DFT results

Crystal & Symmetry & Theory & Bulk modulus [GPa] & measured \\
\hline
IrNiSn2 & P-3m1, no. 164 & DFT-r2SCAN & 140 & - \\
Al2C3CaZr4 & P-3m1, no. 164 & DFT-r2SCAN & 117 & - \\
Co3Hf2Mn & R-3m, no. 166 & DFT-r2SCAN & 162 & - \\
Cu7InPd24S14 & Cm, no. 8 & DFT-r2SCAN & 133 & - \\
B2Ni5Zn3 & P4/mbm, no. 127 & DFT-r2SCAN & 184 & - \\
B4CdMo4Sn & I-42m, no. 121 & DFT-r2SCAN & 185 & - \\
As6GdS35Sb17Te & P1, no. 1 & r2SCAN+rVV10 & 22 & - \\
Mn23O50V2 & R-3, no. 148 & r2SCAN+U+rVV10 & 55 & - \\
GeNiSm & Pnma, no. 62 & DFT-r2SCAN & 99 & - \\
B2Fe3O6 & Pnnm, no. 58 & r2SCAN+U & 144 & - \\
C14Ta13Zn & R-3, no. 148 & DFT-r2SCAN & 322 & - \\
GaSiTe & P-3m1, no. 164 & r2SCAN+D4 & 33 & - \\
Li4CdZnIn4Se4S6 & P21/m & DFT-r2SCAN & 37 & - \\
AgO3Re & F-43m, no. 216 & DFT-r2SCAN & 150 & - \\
InSn4Te2 & R-3m, no. 166 & DFT-r2SCAN & 26 & - \\
NiSe & Cmcm & DFT-r2SCAN & 89 & - \\
Ge34Sb5 & P-1, no. 2 & r2SCAN+rVV10 & 61 & - \\
MgSO4 (magnesium sulfate) & I4_1/a, no. 88 & DFT-r2SCAN & 44 & MgSO4 (Cmcm): bulk modulus = 64.11 GPa (neutron powder diffraction to 6.4 GPa at room temperature) \\
AlB4Ta2Ti & P6_3/mmc, no. 194 & DFT-r2SCAN & 232 & - \\
BaThS3 & Cmcm & DFT-r2SCAN & 55 & - \\
RuSc2Sn & Fm-3m, no. 225 & DFT-r2SCAN & 105 & - \\
TiPd6Ge & Fm-3m & DFT-r2SCAN & 188 & - \\
Ba3HfN6Ti2 & C2/m, no. 12 & DFT-r2SCAN & 110 & - \\
S2Sc2Te & R-3m, no. 166 & DFT-r2SCAN & 25 & - \\
B4BiHf3 & P-6m2, no. 187 & DFT-r2SCAN & 182 & - \\
In18MoN20 & Pmn21 & DFT-r2SCAN & 127 & - \\
MgN4Sc4 & I4/m, no. 87 & DFT-r2SCAN & 155 & - \\
ReB2 (rhenium diboride) & R-3m, no. 166 & DFT-r2SCAN & 347 & ReB2 (P63/mmc): bulk modulus = 334 GPa \\
YTiNbO6 & P21/c & DFT-r2SCAN & 165 & - \\
Ba5Ir2O12 & R-3m, no. 166 & DFT-r2SCAN & 80 & - \\
MnNb3O6 & C2/m & DFT-r2SCAN & 194 & - \\
Zr5Ge4 & R3 & DFT-r2SCAN & 120 & - \\